{"compound": "Ni2GaSb", "space_group": "P-6m2", "method": "r2SCAN", "basal-plane ρλ [10⁻¹⁶ Ω m²]": 6.992, "bulk resistivity × MFP, c direction [10⁻¹⁶ Ω m²]": 15.60}
{"compound": "LiAg2Ga3O6", "space_group": "C2/m", "method": "r2SCAN+D4", "total (electronic + ionic) dielectric constant": 11.1}
{"compound": "MoIr2CuAl4", "space_group": "P4mm", "method": "HSE06", "net spin moment [μB per atom]": 0.17}
{"compound": "VIrO4", "space_group": "Cmmm", "method": "r2SCAN", "formation energy per atom [eV per atom]": -1.76}
{"compound": "Cu2InAlS2Se2", "space_group": "P1", "method": "r2SCAN", "formation energy per atom [eV per atom]": -0.73}
{"compound": "RbMg4P2As", "space_group": "P4/mmm", "system": "+1.2% uniaxial strain along [100]", "method": "PBEsol+D3(BJ)", "lowest q = 0 optical phonon frequency ν_opt (minus sign if imaginary) [cm-1]": 49.34}
{"compound": "orthorhombic ZnGeN2", "space_group": "Pna21", "method": "r2SCAN", "remark": "without LO-TO splitting", "ω_max(Γ) [cm-1]": 785, "measured": "highest zone-centre phonon 785.9 cm⁻¹ (single crystal, polarized micro-Raman)"}
{"compound": "MoNi3Zn2", "space_group": "P4/mmm", "method": "rev-vdW-DF2", "density of states within about 0.2 eV of the Fermi energy [states/eV per atom]": 0.564}
{"compound": "TiCuGaAl", "space_group": "Pmmm", "method": "PBEsol", "atomic volume [Å^3/atom]": 14.1}
{"compound": "Sc2HfInC", "space_group": "P4/mmm", "system": "+1.5% uniaxial strain along [110], other dimensions held", "method": "r2SCAN+rVV10", "theoretical band gap [eV]": 0.00}
{"compound": "K3RbBr4", "space_group": "Cmmm", "method": "r2SCAN", "density ρ [g/cm3]": 2.894, "average distance from each atom to its closest neighbor [Å]": 3.318, "lattice parameter a [Å]": 9.470, "unit-cell edge length b [Å]": 13.38, "unit-cell edge length c [Å]": 4.729, "average Br-site bond length (6 nearest neighbors) [Å]": 3.347}
{"compound": "LuCoC2", "space_group": "Amm2", "system": "+2.25% shear strain between [001] and [010]", "method": "r2SCAN", "average distance from each atom to its closest neighbor [Å]": 1.797, "shortest bond length from C to its first coordination sphere [Å]": 1.376, "longest C bond length in the first coordination shell [Å]": 1.376}
{"compound": "SnMoS4", "space_group": "Pm", "method": "optB88-vdW", "atomic volume [Å^3/atom]": 21.6}
{"compound": "AuCu4In2Sn", "space_group": "Pmm2", "method": "PET-OMAD-S (machine-learned potential)", "Γ-point frequency of the computational cell's topmost phonon branch [cm-1]": 251.8}
{"compound": "Pt4AgTiCu4", "space_group": "Pmmm", "system": "-3% biaxial strain in the (100) plane", "method": "CHGNet 0.3.0 (machine-learned potential)", "atomic volume [Å^3/atom]": 14.3}
{"compound": "Sc3Pt2", "space_group": "P-3m1", "method": "PET-OMat-S (machine-learned potential)", "elastic constant C44 [GPa]": 49.37, "Hill-averaged Poisson ratio": 0.327, "isotropic aggregate VP [km s⁻¹]": 4.379, "polycrystalline transverse sound velocity [km s⁻¹]": 2.222, "θD from elastic constants [K]": 270.5}
{"compound": "In2Ga2N3As", "space_group": "Pmm2", "method": "BEEF-vdW", "atomic volume [Å^3/atom]": 16.7}
{"compound": "Ga2SSe2", "space_group": "Imm2", "system": "-1% biaxial strain in the (001) plane", "method": "HSE06", "theoretical band gap [eV]": 2.46}
{"compound": "Cd5SeTe4", "space_group": "R3m", "system": "-3% biaxial strain in the (0001) plane, other dimensions held", "method": "HSE06", "remark": "without LO-TO splitting", "ω_max(Γ) [cm-1]": 197}
{"compound": "Au4AgIn", "space_group": "C2/m", "system": "-0.8% uniaxial strain along [001]", "method": "PBEsol", "density of states within about 0.2 eV of the Fermi energy [states/eV per atom]": 0.311, "strain energy per atom [meV per atom]": 0.080, "σ (uniaxial, tension positive) [GPa]": -0.313}
{"compound": "BiTaSe4", "space_group": "I4_1/a", "method": "HSE06", "theoretical smallest direct gap [eV]": 1.088}
{"compound": "Rb2Na2MgZn3P4", "space_group": "Fmm2", "method": "PBEsol", "remark": "doubtful", "ε∞ (isotropic average)": 8.408, "directionally averaged long-wavelength refractive index": 2.900}
{"compound": "LaSeO3H", "space_group": "P21/m", "system": "on the lattice of LaSeO3F", "method": "HSE06", "theoretical smallest direct gap [eV]": 4.269}
{"compound": "MgRuIrGe", "space_group": "F-43m", "method": "PET-OMat-S (machine-learned potential)", "isotropic aggregate VP [km s⁻¹]": 5.127, "polycrystalline transverse sound velocity [km s⁻¹]": 2.711, "θD from elastic constants [K]": 372.1}